Calculated properties

When potassium tetrachloroaurate (P21/c, no. 14) is calculated with r2SCAN, the r2SCAN gap without SOC is 1.57 eV.

When Ba2InAsSe5 (Cmc21, no. 36) is calculated with r2SCAN, the r2SCAN gap without SOC is 1.33 eV.

We ran r2SCAN on RbNa(BF4)2 (R-3m, no. 166) and found that its r2SCAN gap without SOC is 9.14 eV.

We ran r2SCAN on γ-bismuth triborate and found that its r2SCAN gap without SOC is 4.03 eV. Measurements on BiB3O6 (C2) find a band gap of 4.55 eV (single crystal).